Simulation summary

MgMn3Te4 [P-43m, cubic] by PET-OMat-S (machine-learned potential) (remark: not the ground state) -> mean atomic volume 32.9 Å^3/atom
Ba2HgSbBi [Cmc2_1, orthorhombic], (001) in-plane biaxial strain of +0.75% by GGA-PBEsol -> mean atomic volume 37.4 Å^3/atom
NbPtS2Te2 [P2/m, monoclinic] by vdW-DF-cx -> mean atomic volume 21.5 Å^3/atom
NbAlMo6 [P4/mmm, tetragonal], (001) in-plane biaxial strain of +3% by GGA-PBEsol -> mean atomic volume 15.9 Å^3/atom
MoS2 (molybdenum(IV) sulfide) [P-6m2, hexagonal] by r²SCAN+D3(BJ) -> mean atomic volume 18.4 Å^3/atom [measured: MoS2 (R3m): volume 17.61 Å³/atom (diffraction)]
Pd12AuGe3 [P4/mmm, tetragonal] by GGA-PBEsol -> mean atomic volume 14.7 Å^3/atom
HfZr4N4 [I4/m, tetragonal] by GGA-PBEsol -> mean atomic volume 13.0 Å^3/atom
hexagonal Gd2O3 [P-3m1], +0.5% biaxial strain in the (10-10) plane by rigid-ion Morse (force field) -> mean atomic volume 14.9 Å^3/atom [measured: unstrained Gd2O3 (Ia-3): volume 15.80 Å³/atom (293 K, diffraction)]
FeRhO4 [I4_1md, tetragonal] by HSE -> mean atomic volume 9.4 Å^3/atom
A15 V3Pt [Pm-3n, cubic], external pressure of 6 GPa by r²SCAN -> mean atomic volume 13.4 Å^3/atom [measured: V3Pt (Pm-3n) at ambient pressure: volume 13.95 Å³/atom (diffraction)]
Ti2ZnO [Cmcm, orthorhombic] by r²SCAN -> mean atomic volume 12.5 Å^3/atom
NaGaO2 (sodium gallate) [R-3m, rhombohedral] by MS2 -> mean atomic volume 12.2 Å^3/atom [measured: NaGaO2 (Pna21): volume 13.12 Å³/atom (diffraction)]